Measurements on SnSe2 (1T layered hexagonal (trigonal), P-3m1) find a band gap of 1.0 eV (optical absorption). hybrid DFT (HSE06) predicts that SnSe2 (space group Fd-3m) has a calculated Eg of 0.9 eV.
DFT (r2SCAN) predicts that In9B28N37 (space group P3) has a calculated Eg of 0.0 eV.
DFT (r2SCAN) predicts that Ra2PoO4 (space group I4/mmm) has a calculated Eg of 0.6 eV.
r²SCAN+D4 predicts that TaO5As (space group Cc) has a calculated Eg of 4.2 eV.
As measured, NbCrO4 (alloy, P42/mnm) has a band gap of 2.39 eV (UV-vis diffuse reflectance). r²SCANh gives NbCrO4 (space group Pbcn) a calculated Eg of 3.0 eV.
hybrid DFT (HSE06) gives Nb2BiSbO8 (space group P21) a calculated Eg of 4.0 eV.
In experiments on Pd3CaO4 (cubic NaPt3O4-type, Pm-3n), the band gap is 0.25 eV (ceramic, transport measurements). r²SCANh gives Pd3CaO4 (space group Cmmm) a calculated Eg of 1.2 eV.
DD-RSH-CAM with spin-orbit coupling gives YBi3(AsO4)4 (space group P-4) a calculated Eg of 5.1 eV.
hybrid DFT (HSE06) predicts that LaAc3O9 (space group P-1) (ISPIN = 1) has a calculated Eg of 5.0 eV.
hybrid DFT (HSE06) predicts that Mg3Zn15Ge2F40 (space group Pm) has a calculated Eg of 4.8 eV.
DD-RSH-CAM with spin-orbit coupling predicts that TiRb2Si3O9 (space group P63/m) has a calculated Eg of 7.7 eV.
r²SCAN+rVV10 gives AlCuI4 (space group I-4) a calculated Eg of 3.0 eV.
G0W0 with spin-orbit coupling predicts that SnSi23 (space group P3m1) has a calculated Eg of 1.1 eV.
hybrid DFT (HSE06) gives Pt3Zn2O8 (space group P4332) a calculated Eg of 2.5 eV.
DFT (r2SCAN) gives NaLiSc2Hf4S12 (space group Cm) a calculated Eg of 1.3 eV.
hybrid DFT (HSE06) predicts that Ga8BiAs7 (space group F-43m) has a calculated Eg of 0.5 eV.